DFT results

- Cr2GaC [P63/mmc]: vdW-DF-cx lattice constant a 2.847 Å, lattice constant c 12.389 Å; vs expt.: a = 2.88, c = 12.61 Å
- Heusler Ru2TiSn [Fm-3m]: vdW-DF-cx lattice constant a 6.230 Å
- Mg3Al2Si3O12 [Ia-3d]: rVV10 lattice constant a 11.578 Å; vs expt.: a = 11.459 Å (pyrope)
- CuCd(SeO3)2 [P21/c]: r2SCAN lattice constant a 7.493 Å, lattice constant b 10.506 Å, lattice constant c 7.286 Å, cell angle β 93.81 degrees
- PbHfO3 [Pbam]: RPBE lattice constant a 6.001 Å, lattice constant b 11.911 Å, lattice constant c 8.338 Å; vs expt.: a = 5.84, b = 11.706, c = 8.175 Å (diffraction, on the paper's own axes)
- NaLuS2 [R-3m]: PBE0 lattice constant a 3.898 Å, lattice constant c 19.891 Å; vs expt.: a = 3.891 Å (X-ray diffraction)
- NbAu2 [P6/mmm]: BEEF-vdW lattice constant a 4.725 Å, lattice constant c 2.779 Å; vs expt.: a = 4.63, c = 2.73 Å (diffraction)
- CaIrO3 [Cmcm]: r²SCAN+D4 lattice constant a 3.164 Å, lattice constant b 9.738 Å, lattice constant c 7.274 Å; vs expt.: a = 3.143, b = 9.857, c = 7.292 Å (on the paper's own axes)
- KF [Fm-3m]: LAK lattice constant a 5.276 Å; vs expt.: a = 5.35 Å (rock-salt, 298 K)
- BaTm2ZnO5 [Pnma]: r²SCAN+rVV10 lattice constant a 12.126 Å, lattice constant b 5.622 Å, lattice constant c 6.935 Å; vs expt.: a = 12.258, b = 5.684, c = 7.01 Å (diffraction, on the paper's own axes)
- B2 YCu: revPBE lattice constant a 3.511 Å; vs expt.: a = 3.477 Å (CsCl type)
- Cs [Fm-3m]: r2SCAN lattice constant a 7.926 Å
- Cs2HgCl4 [Pnma]: PBE+D3 lattice constant a 9.943 Å, lattice constant b 7.560 Å, lattice constant c 13.448 Å; vs expt.: a = 9.814, b = 7.602, c = 13.42 Å (295 K, diffraction, on the paper's own axes)
- InI [Cmcm]: HSE06 lattice constant a 4.860 Å, lattice constant b 12.977 Å, lattice constant c 4.899 Å; vs expt.: a = 4.763, b = 12.781, c = 4.909 Å (diffraction, on the paper's own axes)
- LaAuSb2 [P4/nmm]: rev-vdW-DF2 lattice constant a 4.473 Å, lattice constant c 10.417 Å; vs expt.: a = 4.434, c = 10.472 Å (tetragonal ZrCuSi2 type, powder XRD)
- beta-Ge3N4 [P63/m]: revPBE+D3 lattice constant a 8.075 Å, lattice constant c 3.096 Å; vs expt.: a = 8.038, c = 3.074 Å (β)
- V5Ge3 [I4/mcm]: optB88-vdW lattice constant a 9.564 Å, lattice constant c 4.832 Å; vs expt.: a = 9.566, c = 4.841 Å (polycrystal, powder X-ray diffraction)
- defect chalcopyrite ZnGa2Se4 [I-4]: r2SCAN lattice constant a 5.567 Å, lattice constant c 10.937 Å; vs expt.: a = 5.496, c = 10.99 Å (thiogallate)
- Au [Fm-3m]: vdW-DF-cx lattice constant a 4.094 Å; vs expt.: a = 4.07 Å (cubic)
- hcp Tc [P63/mmc]: HSEsol lattice constant a 2.704 Å, lattice constant c 4.322 Å; vs expt.: a = 2.741, c = 4.398 Å (hcp, 298 K)
- epsilon-Cu3Sn [Cmcm]: B3LYP lattice constant a 5.500 Å, lattice constant b 49.972 Å, lattice constant c 4.439 Å; vs expt.: a = 5.519, b = 47.768, c = 4.332 Å (293 K, diffraction, on the paper's own axes)
- HgCdSBr [Cmmm]: r²SCAN-L lattice constant a 9.698 Å, lattice constant b 16.970 Å, lattice constant c 5.473 Å
- ScCu2 [I4/mmm]: BLYP lattice constant a 3.389 Å, lattice constant c 8.352 Å
- Ti4Ni2O [Fd-3m]: PBE lattice constant a 11.329 Å; vs expt.: a = 11.3 Å (E9_3)